Computed values

As measured, unstrained SnO (P4/nmm) has a density of 6.45 g/cm³ (given as specific gravity). As measured, unstrained SnO (litharge type (B10), P4/nmm) has a = 3.796 Å. Calculations on alpha-stannous oxide (P4/nmm) (+1.2% (001) biaxial strain) with r2SCAN+D3(BJ) yield a lattice constant a of 3.846 Å, a lattice constant c of 4.731 Å, a density of 6.394 g/cm³, a mean distance to the nearest neighbour of 2.233 Å, a shortest distance from Sn to its first shell of neighbours of 2.233 Å and a longest distance from Sn to its first shell of neighbours of 2.233 Å.
When Mn3Pt (Pm-3m) is measured, the ordered moment is 3 μB (for Mn, give or take 0.3, at 77 K, by neutron diffraction, on a powder). With r2SCAN+rVV10, we obtain for Mn3Pt (Pm-3m) (remark: not the ground state) a density of states within about 0.2 eV of the Fermi level of 0.715 states/eV per atom, a mean Fermi velocity of 3.462 10⁵ m/s, a spin polarisation near the Fermi level of -54.06 % and a largest spin moment on one atom of 3.918 μB.
Calculations on trigonal NbMoS2Se2 (P3m1) with rev-vdW-DF2 yield a lattice constant a of 3.312 Å, a lattice constant c of 25.04 Å, a density of 5.737 g/cm³ and a mean distance to the nearest neighbour of 2.497 Å.
Calculations on rock-salt GaP (Fm-3m) (at 1.5 GPa) with revTPSS (remark: doubtful: it includes the strain energy of another functional's geometry) yield an enthalpy relative to the P63/mmc structure of -195.1 meV/atom.
Calculations on GeHf2O6 (C222) (+0.5% biaxial strain in the (100) plane) with PBE yield a lowest optical phonon at the zone centre (negative if imaginary) of 18.55 cm⁻¹, a mean electronic relative permittivity of 2.631 and a long-wavelength refractive index (mean over directions) of 1.622.
Calculations on YScN2 (P4/mmm) (-1% uniaxial strain along [110]) with SevenNet-0 (machine-learned potential) (remark: without LO-TO splitting) yield a top optical phonon of 495 cm-1.
With SevenNet-l3i5 (machine-learned potential), we obtain for Hf2Au (I4/mmm) (remark: without LO-TO splitting) a top optical phonon of 147 cm-1.
With LDA, we obtain for Zn5S3Se2 (R3m) (-1.5% biaxial strain in the (10-10) plane) a lattice constant c of 46.30 Å, a density of 4.944 g/cm³, a mean distance to the nearest neighbour of 2.312 Å, a shortest distance from Se to its first shell of neighbours of 2.366 Å, a longest distance from Se to its first shell of neighbours of 2.395 Å and a strain normal to the (10-10) plane of 1.296 %.